Simulation summary

[LAK] Ca4Bi2O [I4/mmm]: volume = 27.4 Å^3/atom
[PET-OMat-S (machine-learned potential)] Al6 Hg1 Zn1 [No. 123], (110)-plane biaxial strain: -2.4%: volume = 17.3 Å^3/atom
[revTPSS] fcc nickel: volume = 10.3 Å^3/atom; vs lab value: volume 10.94 Å³/atom (293 K, diffraction)
[PET-OMat-S (machine-learned potential)] Co6 Fe7 Ni1 [No. 10], (001)-plane biaxial strain: -0.5%: volume = 11.4 Å^3/atom
[optB88-vdW] Br1 Cl1 K2 [No. 12]: volume = 33.0 Å^3/atom
[GGA-PBE] Mg2 S1 Se1 [No. 115]: volume = 25.5 Å^3/atom
[GGA-PBEsol] Au2 P3 [No. 12], -1.6% [010] uniaxial strain: volume = 18.7 Å^3/atom; vs lab value: unstrained Au2 P3 (C2/m): volume 18.77 Å³/atom (diffraction)
[PET-MAD-S 1.6 (machine-learned potential)] GaAl2PAs2 [P3m1], +1.5% uniaxial strain along [0001]: volume = 22.2 Å^3/atom